Formula; Space group; Method; Result; measured
Er2CdS4 spinel; -; PBE; lattice parameter along the a axis 11.216 angstrom; a = 11.135 Å (spinel)
marcasite ruthenium diphosphide; -; PBE+D3; "lattice parameter along the a axis 5.101 angstrom; lattice parameter b 5.871 angstrom; lattice parameter c 2.861 angstrom"; a = 5.117, b = 5.891, c = 2.871 Å (diffraction, on the paper's own axes)
Bi3O4Cl; C2/c; BEEF-vdW; "lattice parameter along the a axis 19.895 angstrom; lattice parameter b 5.832 angstrom; lattice parameter c 5.860 angstrom; ∠(a, c) 106.82 deg"; -
A15 Cr3Ga; -; r2SCAN; lattice parameter along the a axis 4.859 angstrom; a = 4.645 Å (Cr3Si type)